Computed values

Crystal, Symmetry, Method, Result, measured
Fr3NaCl4, "Amm2, No. 38", DFT-HSE06, calculated min. direct gap 5.62 eV; bandgap calculated with spin–orbit coupling (SOC) 5.49 eV; calculated minimum direct band gap with spin-orbit coupling 5.49 eV, -
Zn4B2O7, "C2, No. 5", DFT-HSE06, calculated min. direct gap 3.77 eV; bandgap calculated with spin–orbit coupling (SOC) 3.77 eV, -
Sc2Se2S, "C2/m, No. 12", DFT-HSE06, calculated min. direct gap 1.80 eV; bandgap calculated with spin–orbit coupling (SOC) 1.64 eV, -
Y2OSe2, "Ibam, No. 72", DFT-HSE06, calculated min. direct gap 2.00 eV; bandgap calculated with spin–orbit coupling (SOC) 1.22 eV, -
Cs2KCeCl6, "Fm-3m, No. 225", DFT-HSE06, calculated min. direct gap 4.74 eV, -
lanthanum yttriate, "P21/m, No. 11", DFT-HSE06, calculated min. direct gap 4.21 eV; bandgap calculated with spin–orbit coupling (SOC) 4.20 eV, -
CsLuUS5, Cmcm, DFT-HSE06, calculated min. direct gap 2.54 eV, -
KAg2PSe3S, Cm, DFT-HSE06, calculated min. direct gap 1.87 eV; bandgap calculated with spin–orbit coupling (SOC) 1.48 eV, -
CrMoSe2S2, "P-6m2, No. 187", DFT-HSE06, calculated min. direct gap 0.79 eV, -
K2Li2ZrS4, "C2/m, No. 12", DFT-HSE06, calculated min. direct gap 2.22 eV; bandgap calculated with spin–orbit coupling (SOC) 2.21 eV, -
Li2HgSnF8, Cmmm, DFT-HSE06, calculated min. direct gap 5.45 eV; bandgap calculated with spin–orbit coupling (SOC) 4.72 eV; calculated minimum direct band gap with spin-orbit coupling 5.29 eV, -
anti-CdCl2-type dicesium oxide, -, GW (G0W0 from r²SCAN), calculated min. direct gap 2.99 eV; QP renormalization factor Z_VBM 0.69; QP renormalization factor Z_CBM 0.82; bandgap calculated with spin–orbit coupling (SOC) 2.44 eV; calculated minimum direct band gap with spin-orbit coupling 2.97 eV, "smallest direct gap = 2.2 eV (powder, 4.2 K, optical absorption), band gap = 2.0 eV"
Mg6HfO8, "Fm-3m, No. 225", DFT-HSE06, calculated min. direct gap 6.23 eV; bandgap calculated with spin–orbit coupling (SOC) 6.14 eV; calculated minimum direct band gap with spin-orbit coupling 6.17 eV, -
LaP6N12H4, Aem2, DFT-HSE06, calculated min. direct gap 1.39 eV, -
ordered Ga0.5Al1.5O3, "P-1, No. 2", GW (G0W0 from r²SCAN), calculated min. direct gap 7.24 eV; QP renormalization factor Z_VBM 0.80; QP renormalization factor Z_CBM 0.86; bandgap calculated with spin–orbit coupling (SOC) 7.05 eV; calculated minimum direct band gap with spin-orbit coupling 7.24 eV, "Ga0.5Al1.5O3 (alloy, R-3c): band gap = 7.88 eV (film, XPS energy-loss onset)"
lanthanum orthoborate, "Ama2, No. 40", DFT-HSE06, calculated min. direct gap 6.43 eV; bandgap calculated with spin–orbit coupling (SOC) 5.91 eV, -
RaPbTeO6, "P312, No. 149", DFT-HSE06, calculated min. direct gap 3.24 eV; bandgap calculated with spin–orbit coupling (SOC) 3.14 eV; calculated minimum direct band gap with spin-orbit coupling 3.20 eV, -
AgMnBr6, "C2/m, No. 12", DFT-HSE06, calculated min. direct gap 0.39 eV, -
CsLiSiAs2, "Cmme, No. 67", DFT-HSE06, calculated min. direct gap 1.51 eV; bandgap calculated with spin–orbit coupling (SOC) 1.51 eV, -
SnSb3As, "Cc, No. 9", DFT-HSE06, calculated min. direct gap 0.85 eV; bandgap calculated with spin–orbit coupling (SOC) 0.50 eV; calculated minimum direct band gap with spin-orbit coupling 0.82 eV, -
Ra2AmReO6, Fm-3m, DFT-HSE06, calculated min. direct gap 0.74 eV, -
LiCeF4, "I41/a, No. 88", DFT-HSE06, calculated min. direct gap 4.75 eV, -
Cd2UWO8, Cmmm, DFT-r2SCAN, calculated min. direct gap 1.93 eV; bandgap calculated with spin–orbit coupling (SOC) 1.64 eV, -
o-silicon diphosphide, "Pbam, No. 55", GW (G0W0 from r²SCAN), calculated min. direct gap 2.10 eV; QP renormalization factor Z_VBM 0.76; QP renormalization factor Z_CBM 0.78, "optical gap = 1.89 eV (300 K, optical absorption)"